Simulation summary

ScVCl6 (P-31m) by HSE06 hybrid DFT => total magnetic moment per atom 0.25 Bohr magnetons per atom
ZrCuSiAs (P4/nmm), (001)-plane biaxial strain: +2% by DFT (PBEsol) => computed bandgap 0.00 eV
NiAs-type manganese(II) selenide, (0001) in-plane biaxial strain of +2%, no out-of-plane cell relaxation by DFT-LDA => computed bandgap 0.00 eV; vs experiment: unstrained MnSe (NaCl type, Fm-3m): band gap = 2.5 eV
Mo2Se3Te (P3m1), +2.4% biaxial strain in the (0001) plane by PBE+D3(BJ) => hole effective mass (harmonic mean over directions) 0.901 m_0, strain-induced change in total energy 14.11 meV/atom, average of the two in-plane principal stresses (tension taken as positive) 4.481 GPa
δ-titanium mononitride by DFT-LDA => volume 9.1 Å3/atom; vs experiment: volume = 9.49 Å³/atom (diffraction)
VNbSe4 (Cmmm), +2% biaxial strain in the (001) plane, other dimensions held by MS2 => computed bandgap 0.00 eV
ZrPtSe4 (P2/c), +1% biaxial strain in the (100) plane by PBE+D3(BJ) => largest Pt–ligand distance in the first coordination shell 2.616 Å, lattice strain perpendicular to the (100) planes -0.941 %
pre-perovskite lead titanium oxide, (001)-plane biaxial strain: +2.4% by DFT (PBEsol) => strain-induced change in total energy 3.971 meV/atom, average of the two in-plane principal stresses (tension taken as positive) 1.872 GPa
Ti3SnO8 (C2/m), (001)-plane biaxial strain: +2.4% by HSEsol => computed bandgap 3.18 eV
Ga4PAs3 (Amm2) by GFN1-xTB (tight binding) => G_Hill 30.28 GPa, Hill-averaged Young's modulus 77.76 GPa, Poisson's ratio (Voigt–Reuss–Hill average) 0.284, Vickers hardness (empirical model) 4.572 GPa, longitudinal wave velocity of the polycrystalline aggregate 4.622 km/s, shear sound speed (polycrystalline) 2.538 km/s
inverse spinel Mg2SnO4 (Imma), +1.5% shear strain between [010] and [001] by PBE+D3 => conduction-band effective mass 0.29 m_0
PtCu2Al (R3m) by r2SCAN meta-GGA => near-Fermi-level density of states (DOS, window half-width ≈ 0.2 eV) 0.232 states/eV per atom
zinc(II) oxide (ZnO) (F-43m), (110)-plane biaxial strain: -1.5% by PET-OMat-S (machine-learned potential) => frequency of the lowest Γ-point optical mode (negative values denote imaginary frequencies) 369.5 1/cm
NbWSSe3 (P3m1), +2% biaxial strain in the (0001) plane by PBE+D3(BJ) => near-Fermi-level density of states (DOS, window half-width ≈ 0.2 eV) 0.502 states/eV per atom, strain-induced change in total energy 10.24 meV/atom, average of the two in-plane principal stresses (tension taken as positive) 4.184 GPa
RhCuAl2 (P2/m) by MACE-MPA-0 (machine-learned potential) => G_Hill 56.95 GPa, Hill-averaged Young's modulus 151.0 GPa, Poisson's ratio (Voigt–Reuss–Hill average) 0.326, longitudinal wave velocity of the polycrystalline aggregate 5.767 km/s, shear sound speed (polycrystalline) 2.931 km/s, elastic Debye temperature θ_D 407.7 K
Ti2HgC2 (P4mm) by MACE-MPA-0 (machine-learned potential) => frequency of the lowest Γ-point optical mode (negative values denote imaginary frequencies) -33.68 1/cm
TiMoS2Se2 (P3m1) by rev-vdW-DF2 => E_form -0.95 eV per atom
sulphur (S) (P3221) by PBEsol+D3 => volume 21.6 Å3/atom; vs experiment: S (Fddd): volume = 25.76 Å³/atom (298 K, diffraction)
Au2Sn (P63/mmc) by r2SCAN meta-GGA => near-Fermi-level density of states (DOS, window half-width ≈ 0.2 eV) 0.332 states/eV per atom
hafnium orthosilicate (HfSiO4) (I41/amd) by PET-MAD-S 1.6 (machine-learned potential) => volume 10.8 Å3/atom; vs experiment: volume = 10.73 Å³/atom (diffraction)
sodium lanthanum titanate (NaLaTi2O6) (Amm2) by r2SCAN meta-GGA (remark: doubtful) => hole effective mass (harmonic mean over directions) 1.291 m_0
AgMnAsS3 (Cc), on the lattice of AgHgAsS3 by DFT (PBE) (remark: doubtful) => hole effective mass (harmonic mean over directions) 0.830 m_0
hexagonal lanthanum(III) chloride (P63/m) by DFT (PBEsol) => volume 25.8 Å3/atom
MoPt2Si3 (Pmc21), +1% uniaxial strain along [100] by DFT (PBEsol) => near-Fermi-level density of states (DOS, window half-width ≈ 0.4 eV) 0.210 states/eV per atom, strain-induced change in total energy 1.073 meV/atom, uniaxial tensile stress (negative in compression) 2.297 GPa